{"formula": "As2 Ga1 In4 P3", "sg": "I-4m2", "xc": "PBEsol", "cell volume per atom [Å3/atom]": 25.8}
{"formula": "S2 Se4 Sn2 V1", "sg": "Cm", "xc": "PBE+D3(BJ)", "cell volume per atom [Å3/atom]": 22.5}
{"formula": "Ge2 N4 Si1", "sg": "I-42d", "case": "-3% [100] uniaxial strain", "xc": "PBE", "cell volume per atom [Å3/atom]": 10.8}
{"formula": "Cu2 O5 Zn3", "sg": "R3m", "xc": "PBE", "cell volume per atom [Å3/atom]": 12.1}
{"formula": "La3 N5 Sc2", "sg": "C2/m", "case": "at a pressure of 3 GPa", "xc": "PBEsol", "cell volume per atom [Å3/atom]": 15.0}
{"formula": "TiGe2", "sg": "I4/mmm", "xc": "PET-OMat-S (machine-learned potential)", "cell volume per atom [Å3/atom]": 16.4, "measured": "TiGe2 (Fddd): volume = 15.97 Å³/atom (diffraction)"}
{"formula": "wurtzite CdTe", "sg": "P63mc", "xc": "Stillinger-Weber (force field)", "cell volume per atom [Å3/atom]": 34.0, "measured": "CdTe (F-43m): volume = 34.01 Å³/atom (diffraction)"}
{"formula": "Cs2AgInCl6 double perovskite", "sg": "Fm-3m", "case": "at 0.5 GPa", "xc": "PET-OMat-S+D3(BJ) (machine-learned potential)", "cell volume per atom [Å3/atom]": 28.5, "measured": "Cs2AgInCl6 (Fm-3m) at ambient pressure: volume = 28.68 Å³/atom (213 K, diffraction)"}
{"formula": "Ru2 Ta1 Ti1", "sg": "Fm-3m", "xc": "PBE", "cell volume per atom [Å3/atom]": 15.3}
{"formula": "B1 Co1 Mn2 Nb3", "sg": "Fd-3m", "xc": "PBE", "cell volume per atom [Å3/atom]": 14.0}
{"formula": "I4 S1 Sb4 Se3", "sg": "Pm", "case": "-1% [100] uniaxial strain", "xc": "PET-OMAD-S+D3(BJ) (machine-learned potential)", "cell volume per atom [Å3/atom]": 27.6}
{"formula": "ZnTe", "sg": "P63mc", "xc": "PBEsol", "cell volume per atom [Å3/atom]": 27.7, "measured": "ZnTe (F-43m): volume = 28.08 Å³/atom (diffraction)"}
{"formula": "Hf1 O4 Sn1", "sg": "Cmmm", "xc": "LDA", "cell volume per atom [Å3/atom]": 11.9}
{"formula": "PtPd2", "sg": "I4/mmm", "case": "-1% uniaxial strain along [100]", "xc": "EAM (force field)", "cell volume per atom [Å3/atom]": 14.7}
{"formula": "Al2 Ga3 In1 N6", "sg": "P3m1", "case": "(0001) in-plane biaxial strain of -0.75%", "xc": "PBEsol", "cell volume per atom [Å3/atom]": 11.6}
{"formula": "Fe1 Ni9 Pt2", "sg": "Cmmm", "case": "(001) in-plane biaxial strain of +4.5%", "xc": "PBE", "cell volume per atom [Å3/atom]": 12.2}
{"formula": "O2 Rb1 Sc1", "sg": "P63/mmc", "case": "(0001) in-plane biaxial strain of -1.5%", "xc": "PBE", "cell volume per atom [Å3/atom]": 14.7, "measured": "unstrained O2 Rb1 Sc1 (P63/mmc): volume = 14.63 Å³/atom (diffraction)"}
{"formula": "O9 Pb3 Ti2 Zr1", "sg": "Cmm2", "xc": "PBE", "cell volume per atom [Å3/atom]": 14.3}
{"formula": "ZrTi9Ge6", "sg": "Amm2", "case": "-0.8% biaxial strain in the (010) plane", "xc": "PBEsol", "cell volume per atom [Å3/atom]": 15.8}
{"formula": "Ca1 S4 Zn3", "sg": "P3m1", "xc": "LDA", "cell volume per atom [Å3/atom]": 20.7}
{"formula": "wurtzite CdO", "sg": "P63mc", "xc": "PBE", "cell volume per atom [Å3/atom]": 17.1, "measured": "CdO (Fm-3m): volume = 12.94 Å³/atom (diffraction)"}
{"formula": "K1 Li1 Nb2 Se4", "sg": "P-3m1", "xc": "PBEsol", "cell volume per atom [Å3/atom]": 19.9}
{"formula": "Hf3 N8 Si3", "sg": "P-6", "xc": "PET-OMat-S (machine-learned potential)", "cell volume per atom [Å3/atom]": 13.7}
{"formula": "Al3 As2 Ga5 Sb6", "sg": "Pm", "case": "+2.4% [010] uniaxial strain", "xc": "PET-OMat-S+D3(BJ) (machine-learned potential)", "cell volume per atom [Å3/atom]": 27.7}